stishovite (SiO2): calculated and measured properties

Shear modulus: calculated: BLYP 186.7 GPa; r²SCAN 226 GPa; r2SCAN+D3(BJ)-ATM 229.1 GPa; MACE-MPA-0 (machine-learned potential) 202.3 GPa; PBE 201.6 GPa; rigid-ion Morse (force field) 144.5 GPa; PET-OMAD-S (machine-learned potential) 203.4 GPa; r2SCAN+rVV10 228 GPa; PET-MAD-S 1.6 (machine-learned potential) 221.6 GPa; SevenNet-0 (machine-learned potential) 207.6 GPa; LDA 219.9 GPa; PBEsol 211.3 GPa; PET-OMat-S (machine-learned potential) 196.2 GPa; CHGNet 0.3.0 (machine-learned potential) 147.6 GPa | expt.: 220 GPa (stishovite); 228 GPa (Brillouin scattering)
C12: calculated: PET-OMAD-S (machine-learned potential) 190.8 GPa; r2SCAN+D3(BJ)-ATM 211.2 GPa; PBE 164.4 GPa; PBEsol 200.2 GPa; LDA 225.9 GPa; MACE-MPA-0 (machine-learned potential) 165.8 GPa; BLYP 153.7 GPa; r²SCAN 202.8 GPa; CHGNet 0.3.0 (machine-learned potential) 145.2 GPa; SevenNet-0 (machine-learned potential) 219.2 GPa; PET-MAD-S 1.6 (machine-learned potential) 176.4 GPa; PET-OMat-S (machine-learned potential) 166.2 GPa; rigid-ion Morse (force field) 127.2 GPa | expt.: 211 GPa (stishovite (rutile structure), 298 K); 199 GPa (single crystal, Brillouin scattering); 207 GPa (stishovite, Brillouin scattering)
Density: calculated: r2SCAN0 4.36 g/cm³; r2SCAN+U 4.27 g/cm³; r2SCAN+rVV10 4.29 g/cm³; HSEsol 4.36 g/cm³; r²SCAN 4.27 g/cm³; PBE0 4.29 g/cm³; PBE 4.133 g/cm³; r2SCAN+D4 4.3 g/cm³; HSE06 4.29 g/cm³; LDA 4.308 g/cm³; B3LYP 4.21 g/cm³; PBEsol 4.228 g/cm³ | expt.: 4.3 g/cm³ (stishovite); 4.287 g/cm³ (stishovite, X-ray density); 4.28 g/cm³ (stishovite, ambient conditions)
Poisson's ratio: calculated: PET-OMat-S (machine-learned potential) 0.204; SevenNet-0 (machine-learned potential) 0.226; r2SCAN+D3(BJ)-ATM 0.208; rigid-ion Morse (force field) 0.291; PBEsol 0.21; CHGNet 0.3.0 (machine-learned potential) 0.209; LDA 0.215; BLYP 0.198; PET-OMAD-S (machine-learned potential) 0.208; MACE-MPA-0 (machine-learned potential) 0.21; r²SCAN 0.206; PBE 0.201; PET-MAD-S 1.6 (machine-learned potential) 0.195 | expt.: 0.217 (stishovite); 0.204 (ultrasonic sound velocities)
Lattice constant c: calculated: HSE06 2.662 Å; r²SCAN 2.673 Å; PBEsol 2.683 Å; PBE 2.693 Å; LDA 2.673 Å | expt.: 2.66 Å (stishovite, 298 K); 2.67 Å (stishovite, 298 K)
Volume: calculated: PBE 8.046 Å³/atom; r²SCAN 7.79 Å³/atom; revPBE+D3(BJ) 7.779 Å³/atom; MACE-MPA-0+D3(BJ) (machine-learned potential) 7.986 Å³/atom; LDA 7.675 Å³/atom; PBE0 7.75 Å³/atom; PBEsol 7.867 Å³/atom; PET-OMAD-S+D3(BJ) (machine-learned potential) 7.759 Å³/atom; r2SCAN+U 7.79 Å³/atom; BLYP+D4 7.898 Å³/atom; HSE06 7.75 Å³/atom; B3LYP 7.91 Å³/atom; SCAN 7.767 Å³/atom; vdW-DF3-opt1 7.899 Å³/atom | expt.: 7.75 Å³/atom (diffraction); 7.77 Å³/atom (300 K, diffraction)